First-principles data

r²SCANh run on hcp yttrium [P6₃/mmc, No. 194] finished: ΘD = 274 K [experiment: Debye temperature 214 K (hexagonal)]
HSE run on zirconium silicon sulfide [P4/nmm, No. 129] finished: ΘD = 580 K
r²SCAN0 run on rutile stannic oxide [P4₂/mnm, No. 136] finished: ΘD = 574 K [experiment: Debye temperature 555 K (single crystal, from elastic constants, from ultrasonic elastic constants)]
r²SCANh run on B33 ZrNi [Cmcm] finished: ΘD = 301 K [experiment: Debye temperature 270 K (CrB type)]
r²SCANh run on α-vanadium hemicarbide finished: ΘD = 720 K [experiment: V2C (phase not stated): Debye temperature 490 K (calorimetric, low-temperature specific heat)]
r²SCAN0 run on CsCl-type CsI [Pm-3m] finished: ΘD = 116 K [experiment: Debye temperature 115 K (from elastic constants)]
HSE06+D3 run on C15 HfZn2 [Fd-3m] finished: ΘD = 374 K [experiment: Debye temperature 289 K (cubic Laves phase, MgCu2 type, polycrystal, calorimetric, at 0 K, zero field)]
HSE run on full-Heusler Ni₂ZrSn finished: ΘD = 354 K [experiment: Debye temperature 318 K (Heusler)]
r²SCAN0 run on NaCl-type samarium monosulphide, 4f electrons treated as valence finished: ΘD = 280 K [experiment: Debye temperature 269 K (NaCl type, 100 K, calorimetric, from lattice specific heat after subtracting calculated 4f Schottky part)]
PBE0 run on SmPd2Al3 [P6/mmm] finished: ΘD = 400 K
HSE run on La3Te4 [I-43d] finished: ΘD = 189 K [experiment: Debye temperature 205 K (calorimetric, low-temperature heat capacity)]
HSEsol run on orpiment (As2S3) [P21/c] finished: ΘD = 203 K [experiment: As2S3 (amorphous): Debye temperature 171 K (from elastic constants, sound velocities)]